Computed values

optB86b-vdW run on Cr2AlC MAX phase in P63/mmc finished: m_spin(Cr) = 0.47 μ_B, m_spin(C) = 0.02 μ_B
RPBE run on ErCl3 in C2/m finished: volume = 39 Å³/atom
vdW-DF-cx run on Fe2P-type palladium silicide finished: longitudinal acoustic velocity (vL) = 5.34 km s⁻¹, transverse sound velocity vt = 2.41 km s⁻¹, Debye temperature θD = 326 K; vs experiment: Debye temperature 337 K (calorimetric, low-temperature specific heat)
OFR2 run on gamma-tin(IV) nitride finished: E_f = 0.0 eV/atom
HSEsol run on marcasite-type ruthenium diphosphide in Pnnm, No. 58 finished: theoretical smallest direct gap = 1.81 eV
vdW-DF2 run on KSi2P3 in C2/c finished: E_f = -0.4 eV/atom
r2SCAN meta-GGA run on α-tungsten carbide finished: isotropic modulus of rigidity = 297 GPa, Young's modulus (isotropic average) = 715 GPa, ν_iso = 0.205, elastic modulus C11 = 737 GPa, elastic modulus C12 = 242 GPa, elastic modulus C13 = 175 GPa; vs experiment: shear modulus 265 GPa, Young's modulus 720 GPa (298 K), Poisson's ratio 0.21 (ceramic, typical value), C11 720 GPa (single crystal, ultrasonic pulse-echo), C12 254 GPa (single crystal, ultrasonic pulse-echo), C13 267 GPa (single crystal)
HSEsol run on Tl2SeO4 in Pnma (remark: it relaxed far from the starting structure) finished: E_f = -0.8 eV/atom; vs experiment: formation enthalpy -151 kcal/mol, or -0.935 eV/atom (298 K)
r²SCAN+D3 run on tetragonal dimolybdenum nitride finished: isotropic modulus of rigidity = 97.6 GPa, Young's modulus (isotropic average) = 266 GPa, ν_iso = 0.364, elastic modulus C11 = 586 GPa, elastic modulus C12 = 165 GPa, elastic modulus C13 = 253 GPa; vs experiment: Mo2N (fcc, Fm-3m): Young's modulus 401 GPa (film, nanoindentation)
r²SCANh run on weissbergite (thallium antimony sulfide) finished: static dielectric constant ε0 = 70; vs experiment: static permittivity 11.891 (300 K)
revPBE run on MAX-phase GaTi2N finished: B0 = 151 GPa; vs experiment: bulk modulus 189 GPa (powder, synchrotron XRD in a diamond anvil cell to 50 GPa)
r²SCAN0 run on Tl6SeI4 in P4/mnc finished: lattice parameter a = 9.328 Å, unit-cell parameter c = 9.926 Å; vs experiment: a = 9.178, c = 9.675 Å (diffraction)
GGA-PBE run on potassium lead chloride in P2_1/c, No. 14 (remark: it relaxed far from the starting structure) finished: theoretical band gap = 3.6 eV; vs experiment: band gap 4.79 eV (monoclinic)
r²SCAN+U run on FeCr2O4 in Fd-3m finished: m_spin(Fe) = 3.32 μ_B, m_spin(Cr) = 2.45 μ_B
revPBE+D3 run on rock salt scandium mononitride in Fm-3m, No. 225 finished: E_f = -2.1 eV/atom; vs experiment: formation enthalpy -67.5 kcal/mol
r2SCAN meta-GGA run on Sn3Lu5 in P6_3/mcm, No. 193 finished: lattice parameter a = 8.704 Å, unit-cell parameter c = 6.355 Å
GGA-PBEsol run on rock-salt YbSe in Fm-3m finished: elastic modulus C33 = 160 GPa, elastic modulus C44 = 30.7 GPa, elastic modulus C66 = 30.7 GPa
r²SCAN+D4 run on Tl2Cd2(SO4)3 in P213 finished: isotropic modulus of rigidity = 22.0 GPa, Young's modulus (isotropic average) = 54.1 GPa, ν_iso = 0.229, elastic modulus C11 = 64.7 GPa, elastic modulus C12 = 17.4 GPa, elastic modulus C13 = 17.4 GPa; vs experiment: C11 78 GPa (I (cubic), single crystal, Brillouin scattering), C12 30.6 GPa (I (cubic), single crystal, Brillouin scattering)
rVV10 run on bowieite (rhodium sesquisulfide) finished: volume = 16 Å³/atom; vs experiment: volume 15.54 Å³/atom (diffraction)
RPBE run on L21 MnCo2Ge finished: E_f = -0.2 eV/atom; vs experiment: formation enthalpy -126.4 kJ/mol (powder, 298 K, high-temperature direct synthesis calorimetry)
BLYP run on calcium hexaboride in Pm-3m, No. 221 finished: lattice parameter a = 4.165 Å; vs experiment: a = 4.144 Å (CaB6 type)
r²SCAN-L run on Zn3P2S8 in P-4n2 finished: lattice parameter a = 7.826 Å, unit-cell parameter c = 9.103 Å; vs experiment: a = 7.823, c = 9.053 Å (diffraction)
PBE0 run on RbYTe2O6 in Pnma, No. 62 finished: theoretical smallest direct gap = 5.19 eV
G0W0 from r²SCAN run on rock-salt NaBr in Fm-3m, on the r2SCAN+rVV10 structure finished: theoretical smallest direct gap = 7.35 eV; vs experiment: band gap 7.1 eV
r2SCAN meta-GGA run on γ-cesium lead triiodide finished: lattice parameter a = 9.073 Å, cell parameter along the b axis = 12.584 Å, unit-cell parameter c = 8.573 Å; vs experiment: a = 10.434, b = 4.79, c = 17.761 Å (293 K, diffraction, on the paper's own axes)
HSEsol run on Ag7PbP3S12 in P21/c (remark: it relaxed far from the starting structure) finished: theoretical smallest direct gap = 2.75 eV
GGA-PBE run on rhombohedral BiFeO3 in R3c finished: lattice parameter a = 5.620 Å, unit-cell parameter c = 14.035 Å; vs experiment: a = 5.572, c = 13.835 Å (10 K, diffraction)
r²SCAN+D4 run on L12 Ni3Fe in Pm-3m, No. 221 finished: lattice parameter a = 3.504 Å; vs experiment: a = 3.552 Å (ordered Cu3Au type)
BEEF-vdW run on LaCOB in Cm, No. 8 finished: volume = 13 Å³/atom; vs experiment: volume 13.01 Å³/atom (diffraction)
LAK run on full-Heusler VRu2Si finished: lattice parameter a = 5.959 Å
revPBE run on spinel cadmium chromite finished: static dielectric constant ε0 = 12
MS2 run on YbNaP2S6 in P-1, No. 2 (remark: in its own antiferromagnetic order) finished: net spin moment = 0.0 Bohr magnetons per atom